Simulation summary

crystal & symmetry & case & experiment & method & remark & result \\
\hline
ordered Ba$_{0.5}$Ca$_{0.5}$Cu$_2$O$_2$ & I-4m2 & - & - & MS2 & - & hole eff. mass (directional harmonic avg.) 2.671 mₑ \\
ZnHgS$_2$ & P6$_3$mc, No. 186 & +1.5% uniaxial strain along [1-100] & - & GGA-PBE & - & hole eff. mass (directional harmonic avg.) 0.148 mₑ; E$_{strain}$ 0.865 meV/atom; stress along the uniaxial loading direction (positive for tension) 0.842 GPa \\
Zr$_3$Sr$_2$BaO$_9$ & P4/mmm, No. 123 & - & - & optB88-vdW & doubtful & hole eff. mass (directional harmonic avg.) 1.296 mₑ \\
PbCdSSe & P3m1 & on the lattice of PbZnSSe & - & GLLB-SC & - & hole eff. mass (directional harmonic avg.) 0.395 mₑ \\
Si$_5$Ge$_3$ & P$\bar{4}$3m, No. 215 & +2.4% biaxial strain in the (111) plane & - & GLLB-SC & - & hole eff. mass (directional harmonic avg.) 0.175 mₑ \\
BaAl2HfO6 & R32 & - & - & GGA-PBEsol & - & hole eff. mass (directional harmonic avg.) 1.037 mₑ \\
CaSrO$_2$ & R$\bar{3}$m, No. 166 & +2.4% uniaxial strain along [0001] & - & LDA & doubtful: the differences between the cells may be largely numerical noise or rounding & hole eff. mass (directional harmonic avg.) 0.828 mₑ \\
AlCuAsCl & R3m, No. 160 & +2.4% biaxial strain in the (0001) plane, other dimensions held & - & GGA-PBEsol & - & hole eff. mass (directional harmonic avg.) 0.353 mₑ; E$_{strain}$ 9.668 meV/atom; mean in-plane stress σ$_∥$ (positive = tensile) 3.011 GPa \\
Hf$_3$Si$_3$N$_8$ & R3, No. 146 & - & - & LDA & - & hole eff. mass (directional harmonic avg.) 1.842 mₑ \\
KLaZr2O6 & Amm2 & - & - & SCAN & - & hole eff. mass (directional harmonic avg.) 1.423 mₑ \\
AlGa$_3$N$_4$ & P3m1, No. 156 & - & - & GGA-PBEsol & - & hole eff. mass (directional harmonic avg.) 0.542 mₑ \\
Pd$_3$Rb$_2$Te$_4$ & Fddd, No. 70 & - & - & GGA-PBE & - & hole eff. mass (directional harmonic avg.) 0.750 mₑ \\
RuTiTe & F$\bar{4}$3m, No. 216 & - & - & rSCAN & - & hole eff. mass (directional harmonic avg.) 0.569 mₑ \\
MgZnBr$_2$I$_2$ & Pmm2, No. 25 & - & - & LDA & - & hole eff. mass (directional harmonic avg.) 1.045 mₑ \\
AlInCdO$_4$ & R3m, No. 160 & - & - & GGA-PBE & - & hole eff. mass (directional harmonic avg.) 2.577 mₑ \\
cubic PbCsBr$_3$ & Pm$\bar{3}$m, No. 221 & - & PbCsBr3 (Pnma): hole mass = 0.24 m_e (single crystal, angle-resolved photoelectron spectroscopy) & revPBE & - & hole eff. mass (directional harmonic avg.) 0.186 mₑ \\
Zr$_2$PbBaO$_6$ & Pmm2, No. 25 & - & - & PW91 & doubtful & hole eff. mass (directional harmonic avg.) 1.681 mₑ \\
Ga$_4$PAs$_3$ & I$\bar{4}$2m, No. 121 & - & - & GGA-PBE & - & hole eff. mass (directional harmonic avg.) 0.079 mₑ \\
VPb$_2$InO$_6$ & Amm2, No. 38 & on the lattice of ScPb2VO6 & - & LDA & - & hole eff. mass (directional harmonic avg.) 0.524 mₑ \\
Al$_3$GaP$_3$As & Cm, No. 8 & - & - & PBEsol+D3(BJ) & - & hole eff. mass (directional harmonic avg.) 0.273 mₑ \\
NaBiS2 & I41/amd & +1% biaxial strain in the (001) plane & - & r²SCAN & - & hole eff. mass (directional harmonic avg.) 0.163 mₑ; E$_{strain}$ 2.235 meV/atom; mean in-plane stress σ$_∥$ (positive = tensile) 1.544 GPa \\
GeP & - & sheet & - & r²SCAN & - & hole eff. mass (directional harmonic avg.) 2.042 mₑ \\
Zn$_2$CdMgTe$_4$ & Cm, No. 8 & - & - & GGA-PBEsol & - & hole eff. mass (directional harmonic avg.) 0.241 mₑ \\
SnSiO4 & P2 & +2.4% biaxial strain in the (100) plane, other dimensions held & - & GGA-PBEsol & - & hole eff. mass (directional harmonic avg.) 4.007 mₑ; E$_{strain}$ 2.694 meV/atom; mean in-plane stress σ$_∥$ (positive = tensile) 1.661 GPa \\